When Bi2Se3 (R-3m) is measured, the band gap is 0.28 eV (tetradymite type). With rMGGAC, we obtain for paraguanajuatite (Bi2Se3) a calculated E_g (direct) of 1.105 eV.
Calculations on MgAs2O6 (P-31m) with MACE-MPA-0 (machine-learned potential) yield a G_VRH of 74.13 GPa, a Hill Young's modulus E_H of 186.9 GPa, an elastic stiffness constant C11 of 327.1 GPa, an elastic stiffness constant C12 of 126.7 GPa, an elastic stiffness constant C13 of 49.12 GPa and an elastic stiffness constant C33 of 164.7 GPa.
With PET-OMAD-S (machine-learned potential), we obtain for PtAuPb2 (P-3m1) a ΔE_f of -0.1 eV/atom.
As measured, unstrained MnB2 (P6/mmm) has an ordered moment of 2.6 μB (for Mn, by neutron diffraction). With AM05, we obtain for AlB2-type MnB2 (P6/mmm) (+1.12% shear deformation between [1-100] and [0001]) an electronic DOS in a window of about ±0.4 eV centered on the Fermi energy of 0.275 states/eV per atom and a maximum atom-resolved spin moment of 2.356 μ_B.
Calculations on Mo2InC (P6_3/mmc) with DFT-r2SCAN yield an electronic DOS in a window of about ±0.2 eV centered on the Fermi energy of 0.610 states/eV per atom.
With DFT-PBEsol, we obtain for MgGeN2 (R-3m) a Debye temperature from elastic wave velocities of 819.9 K.
Calculations on Ag2SiTe3 (Cc) with DFT-HSE06 yield a ρ of 5.680 g/cc, an average nearest-neighbour interatomic distance of 2.595 Å, a lattice constant a of 7.546 Å, a unit cell dimension b of 13.57 Å, a unit-cell parameter c of 7.457 Å and a β (conventional cell) of 106.3 degrees.
With DFT-r2SCAN, we obtain for Y3GaAl3P7 (R3m) (remark: doubtful) a hole effective mass (harmonic mean over directions) of 0.529 mₑ.